Task: estimate the r2SCAN+rVV10 result for Hg1 Mo1 N2 (P6$_{3}$/mmc, no. 194).
Answer: bulk modulus 213 GPa

Q: What does r²SCAN give for Ge2Te3 (P1)?
A: The volume is 38.0 Å³ per atom.

Q: What does HSE06 give for Na2 O2 (Immm, no. 71)?
A: The energy of formation is -1.05 eV per atom.
As measured, Na2 O2 (P-62m) has a formation enthalpy of -505 kJ/mol (298 K).

Q: What does the study of adsorption in HSE06 (starting from r2SCAN's structures) give for a (101) slab of Ir1 Mg1 Ni1 (Imma, no. 74)?
A: The adsorption energy of H by HSE06 is -0.55 eV.

Task: estimate the r2SCAN+rVV10 result for Be3 Te4 Zn1 (R3m, no. 160).
Answer: energy of formation -0.46 eV per atom

Task: estimate the r²SCAN result for Bi1 Ir1 O4 (C2/c, no. 15).
Answer: bulk modulus 109 GPa

Q: What does r2SCAN+U+rVV10 give for Magnéli phase V$_{7}$O$_{13}$?
A: The calculated band gap is 0.09 eV.

Q: What does vdW-DF-cx give for 1T-TaS$_{2}$ (P$\bar{3}$m1, no. 164)?
A: The volume is 18.7 Å³ per atom.
When TaS2 (Fmm2) is measured, the volume is 35.06 Å³/atom (diffraction).

Task: estimate the r2SCAN0 result for F48 Pd8 Pt7 Sn1 (R$\bar{3}$, no. 148) (remark: the magnetic order is undecided).
Answer: largest atomic moment 1.52 μB, magnetisation 0.22 T and lead of parallel spins over the best other order 2 meV per magnetic atom

Q: What does r²SCAN give for Mg2 O3 V1 (P$\bar{3}$m1, no. 164)?
A: The volume is 9.4 Å³ per atom.

Q: What does RPBE give for a (0001) slab of Co7 Er3 Mn2 (R$\bar{3}$m, no. 166)?
A: The adsorption energy of H by RPBE is -0.54 eV, the adsorption energy of S by RPBE is -2.823 eV and the adsorption energy of H less that of S by RPBE is 2.29 eV.

Q: What does HSE06 give for SrAl(HAsO$_{4}$)(AsO$_{4}$)·2H$_{2}$O (P2$_{1}$, no. 4)?
A: The calculated least direct gap is 5.86 eV.

Task: estimate the r2SCAN+rVV10 result for chalcopyrite MgSnSb$_{2}$.
Answer: binding energy of a hydrogen-like donor 5.7 meV, orbital radius of a hydrogen-like donor 92.6 Å and static permittivity that screens a point charge 13.6

Task: estimate the RPBE result for a (0001) slab of Pd4 Zn1 (R$\bar{3}$m, no. 166).
Answer: adsorption energy of C by RPBE 1.807 eV, adsorption energy of CH3 by RPBE 0.83 eV and adsorption energy of C less that of CH3 by RPBE 0.97 eV

Q: What does r²SCAN give for the (100) surface of Cu2HgSnTe2S2 (C2)?
A: The surface energy is 0.27 J/m².

Task: estimate the evGW0 result for H6 Na1 Os1 Y1 (F$\bar{4}$3m, no. 216).
Answer: calculated band gap 4.53 eV

Q: What does r2SCAN+rVV10 give for As8 Hg7 P8 Ru1 (P1, no. 1)?
A: The net moment is 0.00 μB per atom.

Task: estimate the r²SCAN result for Dy2 Er3 S7 (C2/m, no. 12).
Answer: bulk modulus 87 GPa

Q: What does HSE06 give for Zr2Se3S3 (Pm)?
A: The calculated band gap is 1.29 eV.

Q: What does r²SCAN give for a (10$\bar{1}$) slab of Ir1 O4 Pd1 (P2/m, no. 10)?
A: The surface energy is 0.95 J/m².

Q: What does r²SCAN give for Cs2 Ge1 Te4 (Pnma, no. 62)?
A: The volume is 41.6 Å³ per atom.

Task: estimate the r2SCAN+rVV10 result for Cd2 Hg1 S1 Se2 (Imm2, no. 44).
Answer: density 6.21 g/cm³, energy above competing phases 29 meV/atom and cohesive energy 2.54 eV/atom

Q: What does HSE06 give for Al8 In3 Mn1 Sb12 (P1, no. 1)?
A: The calculated band gap is 0.00 eV.

Task: estimate the revTPSS result for interstitial O in hexagonal Ni$_{3}$N.
Answer: binding energy of one added O atom -0.71 eV, volume that one added O atom takes up 9.5 Å³ and change of the cell's net moment with one O atom added 2.17 μB